DFT results

compound	space group	system	experiment	method	average volume per atom [Å³/atom]
CdSnP₂	P3m1	-	-	PBE	26.6
γ-LiBO₂	-	-	LiBO2 (P21/c): volume 9.26 Å³/atom (diffraction)	PBEsol	7.2
PdNiGe₂	P2₁/m	-	-	PET-MAD-S 1.6 (machine-learned potential)	14.8
HfZr₃S₈	R3̄m	-	-	MACE-MPA-0 (machine-learned potential)	18.5
Mo₄SSe₇	Cm	-1.6% uniaxial strain along [010]	-	PBE+D3(BJ)	19.2
Sr₃CdIrO₆	R3̄c	+1.6% biaxial strain in the (0001) plane	-	MACE-MPA-0 (machine-learned potential)	15.1
PbSiGe₂	P4̄m2	+0.5% biaxial strain in the (001) plane	-	r²SCAN	26.1
ZnPbF₆	P4/mmm	-	ZnPbF6 (R-3): volume 13.86 Å³/atom (diffraction)	PBE+D3(BJ)	18.4
YHf₂Zr	Pmm2	-	-	PBEsol	23.6
Cu₇Zn	P2/m	-3% uniaxial strain along [100]	-	GFN1-xTB (tight binding)	14.5
Ti₄Nb₄Si₅Ge₃	Pm	-1.5% uniaxial strain along [100]	-	PBEsol	15.3
zircon-type CaCrO₄	-	+1.5% biaxial strain in the (001) plane	unstrained CaCrO4 (I41/amd): volume 13.89 Å³/atom (diffraction)	PET-OMat-S (machine-learned potential)	14.5
Zr₃TiO₈	I4̄2m	-1.5% biaxial strain in the (001) plane	-	rigid-ion Morse (force field)	10.9
CdZnSn	P6̄m2	at 8 GPa	-	PBE	20.0
Si4Sn3Ge	P-43m	-	-	MACE-MPA-0 (machine-learned potential)	26.0
LaAgPbSb	P4/nmm	-	-	LDA	25.6
Pd₃Au₃Sn₂	Pmm2	-0.8% biaxial strain in the (001) plane	-	PET-OMat-S (machine-learned potential)	17.8
S	P3₁21	+0.8% biaxial strain in the (11-20) plane	unstrained S (Fddd): volume 25.32 Å³/atom (diffraction)	PBE+D4	23.0
Cd₂AsCl	P3m1	+1% uniaxial strain along [0001]	-	PW91	31.2
CdZnS₂	P3m1	+1.2% biaxial strain in the (0001) plane	-	Stillinger-Weber (force field)	22.5
NaCl-type HfC	-	-3% biaxial strain in the (001) plane	-	PBEsol	11.6
rock-salt SnC	-	-	-	PBE	13.9
VWSb2	P-3m1	-	-	PBE	21.4
MoW₃S₈	Imm2	-1% biaxial strain in the (010) plane	-	PET-MAD-S 1.6+D3(BJ) (machine-learned potential)	17.6
MnCoPI	P3m1	-	-	PET-OMat-S (machine-learned potential)	18.0
YP	Fm3̄m	-	volume 22.69 Å³/atom (diffraction)	CHGNet 0.3.0 (machine-learned potential)	22.9
CaMgCo2Al8	Cmmm	-	-	PET-OMat-S (machine-learned potential)	17.9
ZnAl₂S₄	I4̄	-	ZnAl2S4 (Fd-3m): volume 17.88 Å³/atom (diffraction)	SevenNet-l3i5 (machine-learned potential)	21.3
SrFeSnBi	I4/mmm	-	-	MACE-MPA-0 (machine-learned potential)	27.0
MnFe₅Sn₂Ge₂	Cm	+3% uniaxial strain along [100]	-	MACE-MPA-0 (machine-learned potential)	15.3
BPO₄	P1	-3% biaxial strain in the (001) plane	unstrained BPO4 (P3121): volume 9.48 Å³/atom (diffraction)	PET-MAD-S 1.6 (machine-learned potential)	9.5
CoNi3O4	Cmmm	+1% uniaxial strain along [001]	-	PBE	9.5